r²SCAN run on Al3IrMg2 (space group R-3m), substitutional Mn impurity at the Ir site, site fraction 1/8 finished: ΔE_sub = 1.6 eV
rev-vdW-DF2 run on SnGeSe3 (space group P-31m) finished: N(E) within ~0.4 eV of E_F = 0.361 states/eV per atom
RS-DDH run on fluorite ceria, substitutional K impurity at the Ce site, site fraction 1/8 (remark: doubtful: the run may have ended in a false, metastable or unconverged electronic or spin state) finished: calculated largest spacing between adjacent energy levels near the Fermi level = 2.960 eV, cell spin magnetic moment = 1 μB, largest atomic spin magnetic moment = 0.071 μB [experimental value: undoped CeO2 (fluorite, Fm-3m): band gap = 3.2 eV (single crystal, UV-visible absorption)]
LDA run on Sn2GaAu2 (010) (space group Cmc2_1), thickness t = 19.4 Å finished: workfunction = 4.4 eV
v2-sregTM run on In2PdLa, (001) thin film, ~11 Å thick finished: calculated bandgap energy = 0.0 eV
PET-MAD-S 1.6 (machine-learned potential) run on Pt3S2Se2Te2 (space group C2/m) (remark: doubtful: it relaxed to a cell whose proportions differ from the given one's by over 8%; without LO-TO splitting) finished: highest Γ-point phonon frequency = 324 cm^-1
GGA-PBEsol run on marshite (copper(I) iodide), (110) slab, thickness t = 8.4 Å finished: valence band maximum below the vacuum level = 4.6 eV [experimental value: CuI (F-43m): ionisation energy = 5.2 eV]
rev-vdW-DF2 run on Al3RhS6 (11-20) (space group R-3), thickness t = 6.0 Å (remark: doubtful: it includes the strain energy of another functional's geometry) finished: specific surface energy = 0.8 J/m^2
OFR2 run on Al2Cu5Ni (space group P4/mmm), neutral Al on the Cu site (next to 4 Al, 6 Cu and 2 Ni), 32-atom cell, chemical potentials of the pure elements (remark: doubtful: it includes the strain energy of another functional's geometry) finished: formation enthalpy = -0.5 eV
optPBE-vdW run on Ga2Ti6As (space group P-62m) finished: formation energy from the elements = -0.5 eV atom⁻¹
PET-MAD-S 1.6 (machine-learned potential) run on Pt2Mo5Ti (space group P-4m2), neutral H interstitial defect, 32-atom cell, chemical potentials of the pure elements finished: formation enthalpy = 0.0 eV
r²SCAN run on CuV3 (010) (space group Cmmm), thickness t = 7.8 Å finished: specific surface energy = 2.4 J/m^2
r²SCAN run on IrGe (space group Pnma) finished: a-axis lattice constant = 5.573 Å, unit-cell edge length b = 3.579 Å, cell length c = 6.288 Å, density ρ = 14.03 g/cm3, mean NN distance = 2.482 Å, average distance between Ge and its 6 nearest neighbours = 2.536 Å [experimental value: a = 5.6, b = 3.494, c = 6.287 Å (295 K, powder X-ray diffraction, on the paper's own axes)]
r²SCAN run on PtRh4Ta5 (110) (space group P4/mmm), thickness t = 6.0 Å finished: workfunction = 4.5 eV
GGA-PBEsol run on AuY8Ge5 (space group I-4), neutral vacancy on the Y sublattice (next to 1 Au and 2 Ge), 28-atom host supercell finished: N(E) within ~0.4 eV of E_F = 0.570 states/eV per atom
AM05 run on Ga6RuSr2 (space group P-3) finished: N(E) within ~0.4 eV of E_F = 0.445 states/eV per atom
GGA-PBEsol run on HfZrFe4 (space group F-43m), Mn substituting for Fe, 1 in 16 finished: ΔE_sub = 0.2 eV
LDA run on Bi3SnIn12 (space group P4/mmm) (remark: doubtful) finished: N(E) within ~0.4 eV of E_F = 0.461 states/eV per atom
HSE run on alpha-cristobalite silica (001), thickness t = 10.6 Å finished: mean NN distance = 1.583 Å, vertical distance between the film's topmost and bottommost nuclei = 9.757 Å, shortest nearest-neighbor distance = 1.509 Å
GGA-PBEsol run on ordered In0.25Al0.75P (space group Cm), neutral native In interstitial, 48-atom host supercell finished: calculated largest spacing between adjacent energy levels near the Fermi level = 0.934 eV, calculated energy separation between the highest filled and lowest empty states = 0.000 eV
HSE run on PtCaH4 (100) (space group Immm), thickness t = 5.8 Å finished: calculated bandgap energy = 2.4 eV
HSE run on ordered NbAs0.125P0.875 (space group Amm2), substitutional S impurity at the P site (site 4 of 5), site fraction 1/14 (remark: doubtful: it includes the strain energy of another functional's geometry) finished: ΔE_sub = -0.1 eV
r2SCAN+rVV10 run on manganese carbonate (space group P2/c), substitutional Sn impurity at the C site, site fraction 1/6 (remark: not the ground state; doubtful: it includes the strain energy of another functional's geometry) finished: ΔE_sub = 1.2 eV
PET-MAD-S 1.6 (machine-learned potential) run on Sn2Ir2Ba (100) (space group P4/nmm), thickness t = 6.8 Å finished: specific surface energy = 1.0 J/m^2
r²SCAN run on ordered Sn0.1Ge0.1Si0.8 (space group P1), neutral vacancy on the Si sublattice (site 2 of 8), 30-atom host supercell finished: average outward displacement of the defect's nearest neighbors = -0.564 Å, max. displacement of host atoms = 2.152 Å
HSE run on CuAu3 (space group Pm-3m), substitutional Pd impurity at the Cu site, 25% Pd doping finished: N(E) within ~0.4 eV of E_F = 0.246 states/eV per atom
r2SCAN+D3(BJ) run on VNbMo2Se8 (space group Pmm2) finished: formation energy from the elements = -0.8 eV atom⁻¹
r²SCAN run on Co3WTi2Ge3 (space group Amm2) finished: calculated bandgap energy = 0.0 eV
GGA-PBEsol run on InSrBa (110) (space group F-43m), thickness t = 14.4 Å finished: specific surface energy = 0.5 J/m^2
r²SCAN run on double perovskite InOsCa2O6, neutral vacancy on the O sublattice (next to 1 Os), 40-atom cell, chemical potentials of the pure elements (remark: not the ground state) finished: formation enthalpy = 4.7 eV
r²SCAN run on Ni2VTiSi4 (space group I4/mmm) finished: formation energy from the elements = -0.4 eV atom⁻¹
WC run on InCdPSe, (11-20) thin film, about 8 Å thick, orientation given in the ordered crystal's axes, with arsenic in place of the outermost phosphorus finished: calculated lowest direct band-gap energy E_dir = 1.347 eV